Computed values

Crystal & Symmetry & Case & Theory & Remark & Result & measured \\
\hline
SnHgNa$_{2}$Cl$_{6}$ & R3 & - & GGA-PBEsol & - & directionally averaged hole effective mass (harmonic mean) 1.168 m_0 & - \\
Ag$_{2}$MgSiSe$_{4}$ & I-42m & - & GGA-PBEsol & - & formation energy from the elements -0.46 eV atom⁻¹ & - \\
C$_{10}$H$_{12}$N$_{2}$O$_{8}$S$_{2}$ & P-1 & at p = 0.5 GPa & r2SCANh & - & calculated VBM–CBM gap 4.87 eV & - \\
β-InSe & - & - & HSE06+D3 & - & mean atomic volume 30.3 Å³ per atom & - \\
PbSi$_{5}$CGe$_{5}$ & P3m1 & - & r²SCAN & - & mean atomic volume 20.9 Å³ per atom & - \\
Sn$_{3}$CuAgAu$_{7}$ & Imm2 & ε_[010] = +1.2%, uniaxial & r²SCAN & - & unit-cell parameter a 4.194 Å; unit-cell edge length b 4.287 Å; c lattice constant 24.71 Å; calculated density 14.25 g/cm3; average nearest-neighbor distance 2.909 Å; d$_{min}$(Cu–first shell) 2.818 Å & - \\
MgZn$_{2}$La$_{4}$ & R-3m & - & AM05 & - & DOS near E$_{F}$ (about ±0.2 eV) 1.238 states/eV per atom & - \\
HfTi3Se8 & C2/m & - & r²SCAN & - & calculated density 5.805 g/cm3; average nearest-neighbor distance 2.523 Å; unit-cell parameter a 11.59 Å; unit-cell edge length b 7.272 Å; c lattice constant 6.475 Å; angle between the a and c axes of the conventional cell 90.10 degrees & - \\
Zr2Se5S & Pm & - & HSE06+D3(BJ) & - & calculated VBM–CBM gap 1.10 eV & - \\
AgLuKFrCl$_{6}$ & F-43m & - & GGA-PBEsol & - & conduction-band effective mass 0.33 m_0 & - \\
Al$_{6}$NiTi & C2/m & at p = 10 GPa & DFT-LDA & - & DOS near E$_{F}$ (about ±0.2 eV) 0.406 states/eV per atom & - \\
ordered Rb$_{2}$K$_{0.5}$Na$_{0.5}$Bi & P-6m2 & - & PET-OMAD-S (machine-learned potential) & - & polycrystalline shear modulus in the Voigt-Reuss-Hill approximation 6.67 GPa; aggregate Young's modulus Y (VRH) 16.56 GPa; stiffness matrix element C11 21.34 GPa; stiffness matrix element C12 7.51 GPa; stiffness matrix element C13 4.78 GPa; stiffness matrix element C33 19.83 GPa & - \\
TiWSe$_{4}$ & Cmmm & - & r²SCAN & - & mean atomic volume 22.1 Å³ per atom & - \\
Al$_{2}$Au$_{5}$Ca$_{2}$ & P4/mmm & - & optPBE-vdW & doubtful & DOS near E$_{F}$ (about ±0.2 eV) 0.442 states/eV per atom & - \\
Lu$_{2}$C & P-3m1 & - & GGA-PBEsol & - & formation energy from the elements -0.34 eV atom⁻¹ & - \\
BiTe & P6$_{3}$/mmc & - & PET-OMAD-S (machine-learned potential) & - & formation energy from the elements -0.05 eV atom⁻¹ & BiTe (P-3m1): formation enthalpy -34 kJ/mol (298 K, EMF of concentration cells) \\
SnTa & I4/mmm & - & PET-MAD-S 1.6 (machine-learned potential) & - & mean atomic volume 22.4 Å³ per atom & - \\
AlBaGeH & P3m1 & +1.5% uniaxial deformation along [0001], cell otherwise fixed & GGA-PBEsol & - & directionally averaged hole effective mass (harmonic mean) 0.575 m_0; E$_{strain}$ 0.757 meV atom⁻¹; σ$_{uniaxial}$ (tensile > 0) 0.917 GPa & - \\
ordered Mo$_{0.125}$W$_{0.875}$ & P4/mmm & - & EAM (force field) & - & mean atomic volume 15.9 Å³ per atom & - \\
Mg$_{2}$Sr$_{3}$P$_{4}$ & C2/m & (100) in-plane biaxial strain of +2% & HSE & - & calculated E$_{g}$ (direct) 0.581 eV & - \\
Ga$_{3}$InTi$_{2}$Dy & Fmm2 & - & GGA-PBEsol & - & unit-cell parameter a 5.456 Å; unit-cell edge length b 9.771 Å; c lattice constant 9.548 Å; calculated density 7.597 g/cm3; average nearest-neighbor distance 2.737 Å; d$_{min}$(Ti–first shell) 2.728 Å & - \\
CdBeSeTe & P3m1 & - & evGW@r2SCAN & - & calculated VBM–CBM gap 2.75 eV & - \\
SnMg$_{4}$Se$_{5}$ & R-3m & under +3.38% shear between [0001] and [11-20] & GGA-PBEsol & doubtful & conduction-band effective mass 0.27 m_0 & - \\
ZrO2 & P42/nmc & +0.75% shear strain between [001] and [110] & GLLB-SC & - & conduction-band effective mass 1.03 m_0 & - \\
SiBr4 & I-43m & at 1 GPa & DFT-LDA & - & directionally averaged hole effective mass (harmonic mean) 1.345 m_0 & - \\
C$_{4}$H$_{16}$Cl$_{6}$N$_{2}$Pt & Immm & at p = 4 GPa & r2SCAN+D3(BJ) & - & conduction-band effective mass 1.06 m_0 & - \\
layered CrLiO$_{2}$ & - & FM ordering & PBE0 & - & net magnetic moment μ 0.75 Bohr magnetons per atom & - \\
CsRbV2N4 & F-43m & -1.2% biaxial strain in the (001) plane & PET-OMat-S (machine-learned potential) & - & E$_{strain}$ 1.690 meV atom⁻¹; avg. in-plane stress (+ = tension) -1.276 GPa & - \\
CuEuSF & P4/nmm & - & r²SCAN & - & net magnetic moment μ 1.75 Bohr magnetons per atom & - \\
AlIrZr & P-62m & - & HSE & - & DOS near E$_{F}$ (about ±0.2 eV) 0.444 states/eV per atom & - \\
ZrMnCu$_{2}$S$_{4}$ & Fmm2 & - & mBEEF & - & conduction-band effective mass 0.65 m_0 & - \\
Co2Ga2Sn & P-3m1 & - & HSE & - & formation energy from the elements 0.09 eV atom⁻¹ & - \\